Computed values

| compound | space group | theory | remark | volume [Å³ per atom] | measured |
|---|---|---|---|---|---|
| orthorhombic IrPd$_{2}$ | Cmmm, #65 | GGA-PBEsol | - | 14.3 | - |
| tetragonal Pb$_{4}$SnSe$_{5}$ | I4/mmm, #139 | SevenNet-l3i5 (machine-learned potential) | - | 29.7 | - |
| SnGeO4 | Pmmm | WC | - | 11.2 | - |
| monoclinic ordered Sb$_{2}$Se$_{1.5}$S$_{1.5}$ | P2/m, #10 | r2SCAN+rVV10 | - | 25.8 | - |
| tetragonal ordered CuAl$_{0.5}$Ga$_{0.5}$S$_{2}$ | I$\bar{4}$, #82 | PBE+D3(BJ) | - | 18.5 | - |
| monoclinic Li$_{2}$H$_{2}$SeO$_{5}$ | P2$_{1}$, #4 | GGA-PBEsol | - | 11.2 | volume = 11.30 Å³/atom (293 K, diffraction) |
| trigonal CuAg$_{7}$Cd$_{4}$ | P$\bar{3}$m1, #164 | PET-OMat-S (machine-learned potential) | - | 19.4 | - |
| hexagonal perovskite rubidium nickel chloride | - | PET-OMat-S (machine-learned potential) | - | 25.7 | volume = 24.74 Å³/atom (diffraction) |
| tetragonal GeSi$_{2}$ | I$\bar{4}$m2, #119 | DFT-LDA | doubtful: it relaxed to a cell whose proportions differ from the given one's by over 8% | 20.5 | - |
| B3 beryllium selenide | - | GFN1-xTB (tight binding) | - | 17.0 | - |
| rock salt ytterbium monosulfide | - | GGA-PBE | doubtful | 21.7 | volume = 22.87 Å³/atom (diffraction) |
| Ba3In2O6 | I4/mmm | MACE-MPA-0+D3(BJ) (machine-learned potential) | - | 17.7 | volume = 17.33 Å³/atom (diffraction) |